With DFT (r2SCAN), we obtain for CsZr2(AsO4)3 (R-3c) a Vzz(Cs) of -11.3 ×10²¹ V/m², a cesium electric field gradient (EFG) asymmetry parameter of 0.00, an absolute value of the nuclear quadrupole coupling constant of cesium of 0.937 MHz, a Cs NQR frequency ν_NQR (highest line) of 0.201 MHz, a Vzz(Zr) of -2.67 ×10²¹ V/m² and a zirconium electric field gradient (EFG) asymmetry parameter of 0.00.
Calculations on PtTe2 (R-3m) with hybrid DFT (HSE06) yield a calculated bandgap of 0.00 eV. As measured, PtTe2 (layered 1T, P-3m1) has a band gap of 0.5 eV (monolayer, scanning tunneling spectroscopy).